[HISS] Cr₂GaSe₄ (Fd3̄m), neutral Se self-interstitial (Seᵢ), periodic cell with 28 atoms: total spin moment m_s of the cell = 26.91 Bohr magnetons, maximum local spin moment = 3.564 Bohr magnetons
[optB88-vdW] RhCo₈S₈ (I4/mmm): near-Fermi-level density of states (DOS, window half-width ≈ 0.4 eV) = 0.460 states/eV per atom
[GGA-PBEsol] MgYSn₂ (100) surface (I4/mmm), thickness t = 6.8 Å: surface energy σ = 0.79 J m-2
[GGA-PBEsol] HgZn4SeTe4 (Cm) (remark: without LO-TO splitting): highest phonon wavenumber at q = 0 (without LO–TO splitting) = 208 1/cm
[HSE] Ag₂Cu₃ (100) surface (P4/nmm), thickness t = 11.5 Å: electron work function = 4.13 eV
[rMS-RPBEl] BaMg2P2O8 (R-3) (remark: doubtful: it includes the strain energy of another functional's geometry): enthalpy of formation = -2.62 eV/atom
[HSE] Tl₂Te₃ (010) surface (C2/c), thickness t = 6.5 Å: calculated E_g (direct) = 1.243 eV; vs experiment: bulk Tl2Te3 (C2/c): band gap = 0.68 eV
[r²SCAN] AgZn₄ (001) surface (Immm), thickness t = 13.6 Å: electron work function = 4.13 eV